Computed values

1. orthorhombic Ag3Al (Pmmn, #59): DFT-PBEsol density of states within about 0.2 eV of the Fermi level 0.305 states/eV per atom
2. trigonal WMo2 (P-3m1, #164), +1% (0001) biaxial strain: optB88-vdW (remark: without LO-TO splitting) highest zone-center phonon frequency 223 cm⁻¹
3. W3Mn2C (R32): DFT-PBE net magnetic moment 0.17 μB per atom
4. trigonal H2NiO2 (P-3m1, #164): r²SCAN+rVV10 elastic constant C44 39.40 GPa, largest spin moment on one atom 1.677 μB, Poisson's ratio (Hill average) 0.244 [measured: ordered moment = 2 μB (beta, brucite type, powder, for Ni, neutron diffraction)]
5. orthorhombic Cd2HgSTe2 (Imm2, #44), -0.8% axial strain in the [001] direction: DFT (LDA) volume 30.3 Å³ per atom
6. monoclinic GeSi5N8 (Pm, #6), -1.5% (001) biaxial strain: GFN1-xTB (tight binding) mean electron effective mass 0.83 electron masses
7. rhombohedral MgZnO2 (R-3m, #166), -1.2% axial strain in the [0001] direction: DFT-PBEsol calculated band gap 2.40 eV [measured: MgZnO2 (alloy, P63mc): band gap = 4.5 eV (film)]
8. rhombohedral BaNi2P2O8 (R-3, #148): PW91 (remark: doubtful) hole mass (harmonic mean over directions) 7.418 m_e
9. cubic BaTiO3, optimized at 4 GPa from an initial Imma geometry: rigid-ion Morse (force field) bulk modulus 181 GPa [measured: BaTiO3 (cubic perovskite, Pm-3m) at ambient pressure: bulk modulus = 200 GPa]
10. Ba3SrNb2O9 (P63/mmc), at 2 GPa: HSE06@PBE calculated band gap 5.24 eV
11. Mo2S3Se (P3m1), +0.5% uniaxial strain along [11-20]: PBE+D3(BJ) static dielectric constant 13.5
12. MoSi3C4 (P3m1): PET-MAD-S 1.6 (machine-learned potential) lowest optical phonon at the zone centre (negative if imaginary) 118.8 cm⁻¹
13. Ta2Nb3C5 (R-3m), -0.5% biaxial strain in the (0001) plane: PET-OMat-S (machine-learned potential) volume 11.3 Å³ per atom
14. NbS2Br2, sheet: DFT-PBEsol calculated smallest direct gap 1.591 eV
15. hexagonal FePtP (P-62m, #189): SevenNet-l3i5 (machine-learned potential) formation energy -0.27 eV per atom
16. TaMoN2 (P4/mmm): DFT-PBE (remark: doubtful) mean Fermi velocity 5.798 10⁵ m/s
17. Hf2SnSiO8 (I-4m2): DFT-PBEsol lowest optical phonon at the zone centre (negative if imaginary) 53.11 cm⁻¹
18. trigonal PtSb2 (P-3m1, #164): r²SCAN+D3(BJ) density 10.46 g/cm³, mean distance to the nearest neighbour 2.681 Å, lattice constant a 3.926 Å, lattice constant c 5.220 Å, mean distance from the Sb site to its 3 nearest neighbours 2.681 Å [measured: PtSb2 (Pa-3): density = 10.964 g/cm³ (300 K)]
19. trigonal KEuPt2As2 (P-3m1, #164): PET-OMat-S (machine-learned potential) lowest optical phonon at the zone centre (negative if imaginary) 41.39 cm⁻¹
20. orthorhombic MnFeCo2Ni4 (Pmm2, #25), +3.6% axial strain in the [001] direction: DFT-PBEsol density of states within about 0.2 eV of the Fermi level 0.984 states/eV per atom, spin polarisation near the Fermi level -16.44 %, largest spin moment on one atom 2.955 μB, energy relative to the unstrained cell 6.951 meV/atom, uniaxial stress, positive in tension 6.101 GPa
21. monoclinic TaSi5C5Sn (Cm, #8): MACE-MPA-0 (machine-learned potential) bulk modulus 158 GPa
22. rhombohedral PbZnS2 (R3m, #160): optB88-vdW volume 27.2 Å³ per atom
23. orthorhombic MnZnTiO4 (Imma, #74), -0.75% axial strain in the [001] direction: rigid-ion Morse (force field) volume 11.3 Å³ per atom
24. NiO2, sheet, biaxial strain ε_∥ = -1.5%: DFT-PBEsol lowest optical phonon at the zone centre (negative if imaginary) 509.0 cm⁻¹
25. hcp Cd: DFT (LDA) resistivity times mean free path, ρλ (in the basal plane) 11.87 10⁻¹⁶ Ω m², resistivity times mean free path, ρλ (along c) 12.32 10⁻¹⁶ Ω m²
26. orthorhombic MgGeO2 (Amm2, #38): DFT-PBEsol calculated band gap 0.96 eV
27. trigonal Mn2STe (P3m1, #156): PET-OMat-S (machine-learned potential) (remark: not the ground state) bulk modulus 33 GPa
28. β′-ZnAg (Pm-3m): DFT-PBEsol density 9.517 g/cm³, mean distance to the nearest neighbour 2.698 Å, lattice constant a 3.115 Å, mean distance from the Zn site to its 8 nearest neighbours 2.698 Å [measured: a = 3.15 Å (β, CsCl type)]
29. orthorhombic Ca3Gd2Co17Ge8 (Amm2, #38): PBE+U net magnetic moment 0.13 μB per atom
30. PbSnO3 (P4mm), on the lattice of PbTiO3: rVV10 (remark: doubtful) calculated band gap 1.26 eV [measured: unstrained PbSnO3 (Fd-3m): band gap = 2.8 eV (powder, UV-vis diffuse reflectance)]
31. orthorhombic RuCo5 (Amm2, #38): DFT-PBEsol density of states within about 0.2 eV of the Fermi level 1.166 states/eV per atom, spin polarisation near the Fermi level -11.96 %, largest spin moment on one atom 1.657 μB
32. monoclinic Cu2Al2S3Se (C2, #5): PET-OMat-S (machine-learned potential) shear modulus (Hill average) 33.62 GPa, Young's modulus (Hill average) 88.05 GPa